CaZrTaIr$_2$ (I$\bar{4}$m2, no. 119); DFT (r2SCAN); Im ε$_{inter}$ at ħω = 0.5 eV: 47; Im ε$_{inter}$ at ħω = 0.75 eV: 35; Im ε$_{inter}$ at ħω = 1 eV: 30; Im ε$_{inter}$ at ħω = 1.25 eV: 15; Im ε$_{inter}$ at ħω = 1.5 eV: 13; Im ε$_{inter}$ at ħω = 2 eV: 12
Ba2EuO4 (I4/mmm); DFT (r2SCAN); electronic density of states at the Fermi level N(E$_F$): 0.15 per eV per atom
K$_3$La$_2$CeTe$_6$ (C2/m, no. 12); r²SCAN+rVV10; E$_{hull}$: 0.0 meV/atom; cohesion energy: 4.27 eV/atom; ρ: 4.72 g/cm^3; ΔH$_f$ (incl. SOC): -1.712 eV/atom
Rb2KAlAs2 (Ibam); r²SCAN+rVV10 shifted to the HSE06 gap; refractive index for 589 nm light polarised parallel to the a-axis: 2.98; refractive index n along [010] at λ = 589 nm: 2.94; n$_c$(589 nm): 2.89
CsKEu$_2$I$_6$ (Amm2, no. 38); r²SCAN+rVV10; net magnetization: 1.40 μB per atom
TiPd$_3$ (P6$_3$/mmc, no. 194); DFT (r2SCAN); V/N: 14.8 Å³ per atom [lab value: TiPd3 (Pm-3m): volume = 13.94 Å³/atom (diffraction)]
VW$_2$Mn$_5$B$_2$ (P4/mbm, no. 127); DFT (r2SCAN); spontaneous magnetization: 0.31 T; spin polarization at E$_F$: -63 %
La$_2$Ir$_3$AgGe$_4$ (P$\bar{4}$m2, no. 115); DFT (r2SCAN); absorption cross section per particle volume (C$_{abs}$/V) for a small sphere immersed in water, 400 to 700 nm: 22 μm²/μm³; absorption cross section per particle volume (C$_{abs}$/V) for a small sphere immersed in water, 700 to 1350 nm: 5.9 μm²/μm³